Computed values

Cd14SnSe16 [Pma2]
functional: r²SCAN+rVV10
shear modulus: 14 GPa
tensile modulus: 38 GPa

Na4Mo3As3F [P63/m]
functional: a learned potential, on a structure that the potential relaxed and DFT didn't
volume of the MLFF-optimized structure without DFT optimization: 19.38 Å³ per atom
formation energy from a machine-learning potential on its own relaxed structure without DFT relaxation: -0.764 eV atom⁻¹
ML-potential decomposition energy (negative if stable, structure relaxed by the potential and not by DFT): 93 meV atom⁻¹

InIr3Te2S3 [P212121]
functional: r²SCAN+rVV10
compression modulus: 149 GPa

ordered YTe0.5Se0.5 [P63/mmc]
functional: r²SCAN+rVV10
surface energy of the most stable facet and termination: 0.83 J m-2

Mg5Pt6Tl [P4/mmm]
functional: PBEsol
density ρ: 13.03 g/cm^3
energy relative to competing phases: 50 meV atom⁻¹
density of states at the Fermi energy: 0.25 per eV per atom

K2Cu2HfTe4 [C2/m]
functional: r2SCAN
compression modulus: 33 GPa

KNbSe2 [R3m]
functional: HSE06
calculated energy band gap: 1.21 eV

K2Mo3O10 [C2/c]
functional: r2SCAN
magnetization M: 0.00 μB per atom

CrSnF7 [C2221]
functional: r2SCAN
density ρ: 4.56 g/cm^3
energy relative to competing phases: 26 meV atom⁻¹
cohesive energy of the solid: 4.24 eV atom⁻¹

BeB2O4 [I-4]
functional: HSE06
ΔEf: -2.56 eV atom⁻¹

Ba2CuMgO2SeF [P4/nmm], (001) surface
functional: r²SCAN+rVV10
ionisation energy I at the semilocal level: 1.59 eV
electron affinity χ from a semilocal functional: -0.31 eV

chalcopyrite MgSiAs2
functional: HSE06
calculated energy band gap: 1.78 eV
lab value: band gap = 1.83 eV

Mg3In4 [Cmmm], (010) surface
functional: r²SCAN+rVV10
work function φ: 4.38 eV

(1 1 0)-oriented Ru2PtAl4 surface [I4/mmm]
functional: r2SCAN
surface energy σ: 1.88 J m-2

Rb2B3C13 [P6/mmm]
functional: r2SCAN
mean atomic volume: 14.3 Å³ per atom

K3Co12Sn2As34 [C2/m]
functional: r2SCAN
remark: the magnetic order is undecided
largest atomic magnetic moment: 0.12 μB
μ0M: 0.01 T
unsigned degree of spin polarisation at EF: 51 %

AgMoO2(AsO4) [Pna21]
functional: r²SCAN+rVV10
density ρ: 5.33 g/cm^3
energy relative to competing phases: 9 meV atom⁻¹
cohesive energy of the solid: 4.76 eV atom⁻¹

BiS2 [P21/m]
functional: r²SCAN+rVV10
E_exf: 32.6 meV/Å²
exfoliation energy excluding the vdW contribution: 16.8 meV/Å²

BeMoN2 [P63mc]
functional: HSE06
calculated minimum direct energy gap: 1.91 eV
calculated band gap including spin-orbit coupling: 1.67 eV

TiW2C3 [P63/mmc]
functional: PBEsol
ΔEf: -0.50 eV atom⁻¹

Rb4P2S6 [P21/c]
functional: r²SCAN+rVV10
compression modulus: 17 GPa

(0 0 1)-oriented HgBe4Te5 surface [P-4m2]
functional: r²SCAN+rVV10
surface energy σ: 0.44 J m-2

Ba2PtZn [R3m]
functional: r²SCAN+rVV10
mean atomic volume: 36.7 Å³ per atom

NdAgCl4 [P3]
functional: r²SCAN+rVV10
compression modulus: 56 GPa